Computed values

Calculations on K2Na3P3O10 (C2/c) with DFT-r2SCAN yield a volume of 14 Å³/atom. Measurements on it find a volume of 14.35 Å³/atom (296 K, diffraction). Calculations on tetragonal AlPdTi2 (P4/mmm, #123) with DFT-r2SCAN yield a volume of 16 Å³/atom. With DFT-r2SCAN, we obtain for Sc2CoNi (Fm-3m) a volume of 16 Å³/atom. Calculations on monoclinic CuY2Si2 (C2/m, #12) with DFT-r2SCAN yield a volume of 19 Å³/atom. With r2SCAN+rVV10, we obtain for monoclinic C3HI2NS (P2_1/c, #14) a volume of 21 Å³/atom. As measured, C3HI2NS (P21/c) has a volume of 22.12 Å³/atom (295 K, diffraction). Calculations on orthorhombic Al2GaRhSc3Si2 (Amm2, #38) with DFT-r2SCAN yield a volume of 17 Å³/atom. Calculations on monoclinic WVZn2O6 (P2_1/c, #14) with r2SCAN+U yield a volume of 10 Å³/atom. Calculations on MgTi3Pt4 (Pmma) with DFT-r2SCAN yield a volume of 15 Å³/atom. With DFT-r2SCAN, we obtain for monoclinic ordered Ga0.7Al0.3 (C2/m, #12) a volume of 17 Å³/atom. Calculations on orthorhombic TlKCsSb (Amm2, #38) with r2SCAN+rVV10 yield a volume of 44 Å³/atom. Calculations on hexagonal Al2CoSc6 (P-62m, #189) with DFT-r2SCAN yield a volume of 21 Å³/atom. With DFT-r2SCAN, we obtain for hexagonal Al9Co2Mg (P6/mmm, #191) a volume of 17 Å³/atom.